Computed values

We ran r2SCAN on O16 Pb3 Sn9 (space group C222) and found that its hole effective mass (harmonic mean over directions) is 0.942 mₑ, its modulus of rigidity (Hill average) is 18.08 GPa, its modulus of elasticity (Hill average) is 48.91 GPa, its frequency of the highest optical mode at Γ in the computed cell is 596.5 1/cm, its ΔE_mix vs. P42/mbc Pb₃O₄ and P42/mbc Sn₃O₄ is 187.9 meV/atom and its νH is 0.353.
When Ca2 P1 (space group R3̄m) (ε_biaxial = -1%, strain plane (0001)) is calculated with PBE+D3(BJ), the near-Fermi-level density of states (DOS, window half-width ≈ 0.4 eV) is 0.519 states/eV per atom.
We ran PBEsol on wurtzite ZnSe (space group P6₃mc) and found that its volume is 22 Å³/atom. When it is measured, the volume is 22.39 Å³/atom (diffraction).
We ran LDA on the (001) surface of TiGeSi (space group C2/c) (6.5 Å film) and found that its workfunction is 4.2 eV.
When a sheet of Hf2ZrS6 (space group C2/m) (2 layers) is calculated with PBE+D3(BJ) (remark: doubtful), the me* is 0.46 mₑ.
We ran rVV10 on Pd1 S5 Se1 Ta2 (space group Cm) (remark: doubtful: the k-mesh, or the interpolation on it, may be too coarse) and found that its near-Fermi-level density of states (DOS, window half-width ≈ 0.2 eV) is 0.144 states/eV per atom.
When CaMoO4 (space group I41/a) is calculated with LDA, the volume is 12 Å³/atom. Experiment gives it a volume of 12.98 Å³/atom (diffraction).
We ran PBE on a Nb substitutional on Zr (NbZr) (site 2 of 2) in ordered Hf₀.₂₅Zr₀.₇₅O₂ (space group Amm2) (1/6 substitution) and found that its total spin moment per cell is 0.999 μB and its largest local magnetic moment (spin contribution) is 0.734 μB.
We ran PBE on Co3 Pd1 (space group Imm2) (remark: doubtful: it includes the strain energy of another functional's geometry) and found that its formation energy from the elements is 0.1 eV/atom.
When Ge3 Pb1 S1 Te3 (space group Pm) is calculated with GLLB-SC, the hole effective mass (harmonic mean over directions) is 0.789 mₑ.
When ordered Na₀.₇₅Li₀.₂₅F (space group Pm3̄m) is calculated with PBE (remark: doubtful: the cell and its end members may not have kept one structure), the ΔE_mix vs. Fm3̄m LiF and Fm3̄m NaF is 50.17 meV/atom.
When a nanosheet of Bi2 In1 S2 Sb1 Te4 is calculated with PBE (remark: doubtful), the electron affinity is 4.4 eV.
When Ge1 Si1 W1 (space group Cmmm) is calculated with r2SCAN (remark: doubtful: it includes the strain energy of another functional's geometry), the formation energy from the elements is -0.1 eV/atom.
When a nanosheet of 3R-MoS₂ (layer count 3) is calculated with LDA (remark: doubtful), the E_vac − E_VBM is 5.4 eV. In the lab, MoS2 (2H monolayer, P63/mmc) shows an ionisation energy of 6.02 eV (monolayer, UPS).
We ran PBEsol+D3(BJ) on C substituting for N (next to 3 Ge) in Ge3Si3N8 (space group R3) (1 in 16) and found that its total spin moment per cell is 1 μB and its largest local magnetic moment (spin contribution) is 0.663 μB.
We ran GLLB-SC on a nanosheet of As1 Si1 and found that its me* is 0.25 mₑ.